Computed values

Crystal & Symmetry & Case & experimental value & Method & Result \\
\hline
Pt8Sn & I4/mmm & -1.6% biaxial strain in the (110) plane & - & r²SCAN & mean atomic volume 15.6 Å³/atom \\
Y3GaO6 & Cmc21 & at 10 GPa & Y3GaO6 (Cmc21) at ambient pressure: band gap = 5.49 eV (powder, UV-visible absorption) & DD-RSH-CAM & computed band gap 6.95 eV \\